| Formula | Space group | Case | Functional | Remark | Result | observed |
|---|---|---|---|---|---|---|
| Nb4CrB6 | Cmmm | - | r2SCAN meta-GGA | - | density 7.022 g/cm3; average distance from each atom to its closest neighbor 2.060 Å; lattice parameter a 3.123 Å; b 22.52 Å; c lattice constant 3.285 Å; ⟨d⟩ from the Cr site to its 12 NNs 2.420 Å | - |
| PbSiC2 | Pmm2 | - | optB88-vdW | doubtful | mean magnitude of the group velocity on the Fermi surface 6.943 10⁵ m/s | - |
| CrPt2In | P4/mmm | - | DFT (PBEsol) | - | highest spin magnetic moment among all atomic sites 3.482 μB | - |
| A-type Sc2O3 | - | - | CHGNet 0.3.0 (machine-learned potential) | - | relative energy vs. the R-3c polymorph 96.90 meV per atom | - |
| SnS | Imm2 | -1% strain applied along the [001] axis | rev-vdW-DF2 | - | mean atomic volume 24.5 A^3/atom | unstrained SnS (Pnma): volume = 24.31 Å³/atom (diffraction) |
| Ba4GeTeIBr | Imma | Imma order with 50% unlike pairs | HSE06 hybrid DFT | - | mean atomic volume 43.2 A^3/atom | - |
| PaRu2In | Fm-3m | - | rVV10 | doubtful: it includes the strain energy of another functional's geometry | formation enthalpy -0.32 eV/atom | - |
| MgPtGa | I4mm | - | r2SCAN meta-GGA | - | bulk modulus 116 GPa | - |
| K4BeAsP | R3m | - | DFT (PBEsol) | - | calculated E_g (direct) 1.072 eV | - |
| Hf3Cu | Pm-3m | - | DFT (PBEsol) | doubtful | N(E) within ~0.2 eV of E_F 1.334 states/eV per atom; mean magnitude of the group velocity on the Fermi surface 2.478 10⁵ m/s | - |
| YZnAsO | P4/nmm | - | HSE06 hybrid DFT | - | calculated E_g (direct) 1.851 eV; directionally averaged hole effective mass (harmonic mean) 0.354 mₑ | band gap = 1.9 eV (optical) |
| KScS2 | C2 | - | DFT (PBEsol) | doubtful | m_e* 2.43 mₑ | - |